{"formula": "YAlN2", "sg": "P3m1", "case": "-3% biaxial strain parallel to (0001)", "xc": "MACE-MPA-0+D3(BJ) (machine-learned potential)", "E_strained − E_unstrained [meV atom⁻¹]": 20.65, "mean biaxial stress (tension positive) [GPa]": -8.629}
{"formula": "CrB-type nickel monoboride", "case": "+3% biaxial strain parallel to (001)", "experiment": "unstrained NiB (Cmcm): resistivity 50 μΩ cm (298 K)", "xc": "PBEsol", "room-temperature resistivity [uOhm cm]": 11.3}
{"formula": "magnesite (magnesium carbonate)", "case": "+1% equibiaxial strain in (0001), other strain components zero", "xc": "PBE+D4", "calculated energy band gap [eV]": 4.96}
{"formula": "lead metaniobate (PbNb2O6)", "sg": "P-31m", "experiment": "PbNb2O6 (R3m): volume 13.62 Å³/atom (diffraction)", "xc": "r²SCAN", "atomic volume [Å3/atom]": 14.5}